r2SCAN run on La4Y2O9 (space group C2/m), under biaxial strain of -0.75% in the (001) plane finished: direction-averaged hole mass m_h (harmonic mean) = 1.856 m_e, strain energy per atom = 1.510 meV atom⁻¹, mean in-plane normal stress in the tension-positive convention = -1.884 GPa
PBE run on NbNi3 (space group Pmmn), -3% biaxial strain in the (001) plane finished: DOS within ~0.2 eV of E_F = 0.620 states/eV per atom, strain energy per atom = 26.44 meV atom⁻¹, mean in-plane normal stress in the tension-positive convention = -11.34 GPa
GW (G₀W₀@PBE) run on cassiterite (tin dioxide) finished: calculated band gap E_g = 2.02 eV; vs experiment: band gap = 3.6 eV (0 K)
HSE06 run on MoSSe (space group P-6m2), +6.75% shear strain between [1-100] and [0001] finished: calculated band gap E_g = 1.06 eV; vs experiment: MoSSe (Janus 1H monolayer, P3m1): optical gap = 1.75 eV (monolayer, 77 K, photoluminescence)
PET-OMAD-S (machine-learned potential) run on Nb4RuAlC2 (space group P-3m1) finished: B_0 = 197 GPa
PBE run on zinc-blende cadmium selenide (space group F-43m) finished: B_0 = 45 GPa; vs experiment: CdSe (P63mc): bulk modulus = 53 GPa
r2SCAN run on WMoIrCoCu4 (space group Amm2), +1% biaxial strain in the (001) plane finished: DOS within ~0.2 eV of E_F = 0.866 states/eV per atom, strain energy per atom = 2.458 meV atom⁻¹, mean in-plane normal stress in the tension-positive convention = 3.152 GPa
PBEsol run on Ge9Si (space group I-4m2), +1.2% shear strain between [001] and [100] (remark: doubtful: the gap is so narrow that the bands may be crossed or inverted) finished: calculated band gap E_g = 0.10 eV
PBEsol run on palmierite-type Ba3Nb2O8 finished: volume per atom = 17.1 Å3/atom; vs experiment: volume = 17.29 Å³/atom (diffraction)
MACE-MPA-0+D3(BJ) (machine-learned potential) run on Ga2AlN3 (space group P3m1), under biaxial strain of +3% in the (0001) plane finished: lowest optical-branch frequency at the BZ center (negative for an imaginary mode) = 116.1 cm⁻¹
PBEsol run on Ti2TaMo3 (space group Cmmm), under biaxial strain of -1% in the (001) plane finished: DOS within ~0.2 eV of E_F = 1.123 states/eV per atom, strain energy per atom = 3.129 meV atom⁻¹, mean in-plane normal stress in the tension-positive convention = -2.911 GPa
optB88-vdW run on Ga3Al3NAs5 (space group Pmm2) finished: average electron effective mass = 0.20 m_e
PBE run on BaCaTi2O6 (space group Pmm2) finished: static dielectric constant = 40.1
MACE-MPA-0 (machine-learned potential) run on Ge5SnSiC5 (space group Pm), +1% uniaxial strain along [010], other dimensions held finished: strain energy per atom = 0.767 meV atom⁻¹, uniaxial stress (+ tensile, − compressive) = 1.663 GPa
PBEsol run on MgGeSi2As4 (space group I-4) finished: calculated band gap E_g = 0.00 eV
SevenNet-l3i5 (machine-learned potential) run on NaZnAs (space group P4/nmm), under biaxial strain of +2.25% in the (001) plane finished: volume per atom = 21.4 Å3/atom
SevenNet-0 (machine-learned potential) run on Zr3GeO8 (space group Pmm2) (remark: without LO-TO splitting) finished: highest-frequency Γ mode without LO–TO splitting = 796 cm⁻¹
PET-OMat-S (machine-learned potential) run on Sr2LaFeO6 (space group R-3) finished: volume per atom = 14.4 Å3/atom
PBEsol run on potassium lutetium sulfide (space group R-3m) finished: lowest optical-branch frequency at the BZ center (negative for an imaginary mode) = 99.75 cm⁻¹, average high-frequency dielectric constant = 5.151, orientationally averaged refractive index in the long-wavelength limit = 2.269, birefringence Δn (n_e − n_o) = -0.316
PBE run on CrMnO4 (space group Cmmm) finished: DOS within ~0.2 eV of E_F = 0.310 states/eV per atom, spin polarisation in the vicinity of the Fermi level = -77.31 %, highest spin moment of any atom = 2.233 Bohr magnetons
PBEsol run on YGa2AlP4 (space group Pm) finished: average electron effective mass = 0.12 m_e
LDA run on orthorhombic MgGeN2 (space group Pna21), -3% biaxial strain in the (001) plane finished: direction-averaged hole mass m_h (harmonic mean) = 0.668 m_e, strain energy per atom = 24.77 meV atom⁻¹, mean in-plane normal stress in the tension-positive convention = -11.83 GPa
PBEsol run on TiSiC2 (space group P6_3mc), cell parameters taken from HfSiC2 finished: B_0 = 115 GPa
PBEsol run on pyrochlore cadmium pyrotantalate, under biaxial strain of +1.5% in the (001) plane finished: calculated E_g (direct) = 2.209 eV